Computed values

MACE-MPA-0 (machine-learned potential) run on Co2RhTa [P4/mmm] finished: shear modulus (Hill average) = 132.9 GPa, Young's modulus (Hill average) = 341.8 GPa, elastic constant C11 = 410.6 GPa, elastic constant C12 = 216.2 GPa, elastic constant C13 = 193.8 GPa, elastic constant C33 = 373.9 GPa
PET-OMAD-S (machine-learned potential) run on alpha-Sn [Fd-3m] finished: shear modulus (Hill average) = 18.46 GPa, Young's modulus (Hill average) = 48.27 GPa, elastic constant C11 = 57.79 GPa, elastic constant C12 = 33.84 GPa, elastic constant C44 = 24.67 GPa, Poisson's ratio (Hill average) = 0.308; vs lab value: C11 69.1 GPa (α (diamond cubic)), C12 29 GPa (diamond), C44 36.2 GPa (inelastic neutron scattering); Sn (I41/amd): Poisson's ratio 0.34 (298 K); Sn (tetragonal, I41/amd): Young's modulus 49.9 GPa; Sn (β, I41/amd): shear modulus 18.4 GPa (293 K)
PET-OMAD-S (machine-learned potential) run on B1 BrLi finished: shear modulus (Hill average) = 19.05 GPa, Young's modulus (Hill average) = 47.11 GPa, elastic constant C11 = 53.89 GPa, elastic constant C12 = 17.79 GPa, elastic constant C44 = 19.74 GPa, highest zone-centre vibration of the computed cell = 211.0 cm⁻¹; vs lab value: shear modulus 14.7 GPa (rock salt, 300 K, Hill average of single-crystal elastic constants, ultrasonic pulse), Young's modulus 37.67 GPa (NaCl structure, polycrystal, 298 K, Voigt-Reuss-Hill average of single-crystal constants, from single-crystal elastic constants), C11 39.4 GPa (rocksalt), C12 18.7 GPa (rocksalt), C44 18.85 GPa (NaCl type, single crystal, 300 K, adiabatic)
PBEsol run on KF [Fm-3m] finished: shear modulus (Hill average) = 18.43 GPa, Young's modulus (Hill average) = 46.95 GPa, elastic constant C11 = 73.31 GPa, elastic constant C12 = 15.16 GPa, elastic constant C44 = 13.47 GPa; vs lab value: shear modulus 16 GPa, Young's modulus 41 GPa, C11 64.9 GPa (single crystal, 300 K), C12 15.2 GPa (single crystal, 300 K), C44 12.5 GPa (rocksalt)
PBEsol run on zincblende OZn, +0.75% (001) biaxial strain finished: shear modulus (Hill average) = 39.17 GPa, Young's modulus (Hill average) = 107.8 GPa, energy relative to the unstrained cell = 0.262 meV/atom, Poisson's ratio (Hill average) = 0.376, longitudinal speed of sound in a polycrystal = 5.871 km/s; vs lab value: unstrained OZn (P63mc): Young's modulus 119 GPa (ceramic, 298 K, 0.5% porosity), Poisson's ratio 0.345 (isotropic average of measured elastic constants), longitudinal speed of sound 6.4 km/s (300 K); unstrained OZn (wurtzite, P63mc): shear modulus 46.3 GPa (single crystal, 298 K, Hill average from single-crystal constants, ultrasonic pulse)
PBEsol run on ordered Zn0.5Hg0.5S [P-4m2] finished: shear modulus (Hill average) = 22.87 GPa, Young's modulus (Hill average) = 61.81 GPa, highest zone-centre vibration of the computed cell = 299.6 cm⁻¹, energy of mixing from ZnS and HgS in the F-43m structure = 17.73 meV/atom, Poisson's ratio (Hill average) = 0.351, longitudinal speed of sound in a polycrystal = 4.010 km/s
LDA run on rock-salt NaCl [Fm-3m], at 6 GPa finished: shear modulus (Hill average) = 24.34 GPa, Young's modulus (Hill average) = 64.16 GPa, elastic constant C11 = 132.9 GPa, elastic constant C12 = 21.61 GPa, elastic constant C44 = 12.94 GPa; vs lab value: NaCl (Fm-3m) at ambient pressure: shear modulus 14.7 GPa (295 K, Voigt-Reuss-Hill average of measured elastic constants), Young's modulus 39.98 GPa (single crystal), C11 48.7 GPa (single crystal, 298 K, adiabatic), C44 12.75 GPa; NaCl (cubic, Fm-3m) at ambient pressure: C12 12.4 GPa (single crystal)
PET-OMAD-S (machine-learned potential) run on As2Cd2Sr [C2/m] finished: shear modulus (Hill average) = 28.50 GPa, Young's modulus (Hill average) = 72.19 GPa, highest zone-centre vibration of the computed cell = 182.3 cm⁻¹, Poisson's ratio (Hill average) = 0.266, longitudinal speed of sound in a polycrystal = 3.820 km/s, transverse speed of sound in a polycrystal = 2.156 km/s
PET-MAD-S 1.6 (machine-learned potential) run on N4NbTiZr2 [P-6m2] finished: shear modulus (Hill average) = 177.8 GPa, Young's modulus (Hill average) = 427.6 GPa, elastic constant C11 = 487.8 GPa, elastic constant C12 = 122.2 GPa, elastic constant C13 = 91.78 GPa, elastic constant C33 = 571.9 GPa
PET-OMAD-S (machine-learned potential) run on ClH3Li4 [Pm-3m] finished: shear modulus (Hill average) = 28.81 GPa, Young's modulus (Hill average) = 66.98 GPa, highest zone-centre vibration of the computed cell = 724.2 cm⁻¹, Poisson's ratio (Hill average) = 0.162, longitudinal speed of sound in a polycrystal = 7.670 km/s, transverse speed of sound in a polycrystal = 4.870 km/s
PET-OMAD-S (machine-learned potential) run on rhombohedral Bi [R-3m], pressurized to 2 GPa finished: shear modulus (Hill average) = 15.75 GPa, Young's modulus (Hill average) = 42.31 GPa, elastic constant C11 = 73.86 GPa, elastic constant C12 = 31.79 GPa, elastic constant C13 = 37.20 GPa, elastic constant C33 = 50.72 GPa; vs lab value: Bi (R-3m) at ambient pressure: shear modulus 12 GPa (static), Young's modulus 32 GPa (in tension), C11 63.22 GPa (single crystal, ultrasonic pulse echo), C12 24.7 GPa (301 K); Bi (trigonal, R-3m) at ambient pressure: C13 24.7 GPa (single crystal, 298 K, adiabatic), C33 38.1 GPa (single crystal, 293 K, ultrasonic)
PET-OMAD-S (machine-learned potential) run on VNbC [P3m1] finished: shear modulus (Hill average) = 68.57 GPa, Young's modulus (Hill average) = 185.0 GPa, elastic constant C11 = 381.8 GPa, elastic constant C12 = 115.9 GPa, elastic constant C13 = 121.1 GPa, elastic constant C33 = 354.4 GPa